DFT results

Calculations on 51R-SiC (uniaxial strain ε = +1.2% along [0001]) with MACE-MPA-0+D3(BJ) (machine-learned potential) yield a volume per atom of 10.4 Å³/atom. When unstrained SiC (51-layer polytype, R3m) is measured, the volume is 10.34 Å³/atom (diffraction).
Calculations on NiCr2TiSe6 (R3, no. 146) with r²SCAN yield a volume per atom of 19.8 Å³/atom.
With BEEF-vdW, we obtain for PtBr2 (Pa-3, no. 205) a volume per atom of 23.8 Å³/atom.
With PET-OMAD-S (machine-learned potential), we obtain for WCd6 (Fm-3m, no. 225) a volume per atom of 20.8 Å³/atom.
With SevenNet-0 (machine-learned potential), we obtain for MnAlGe (I4mm, no. 107) a volume per atom of 13.4 Å³/atom. When MnAlGe (P4/nmm) is measured, the volume is 15.15 Å³/atom (diffraction).
Calculations on CuTlS2 (P-4m2, no. 115) with PBEsol+D3(BJ) yield a volume per atom of 21.1 Å³/atom. In the lab, CuTlS2 (I-42d) shows a volume of 21.87 Å³/atom (diffraction).
Calculations on La4Ag3Au (P4/mmm, no. 123) (at 1 GPa) with MACE-MPA-0 (machine-learned potential) yield a volume per atom of 27.4 Å³/atom.
With rev-vdW-DF2, we obtain for SO3 (P-42_1c, no. 114) a volume per atom of 13.4 Å³/atom. Experimentally, SO3 (Pna21) has a volume of 14.49 Å³/atom (diffraction).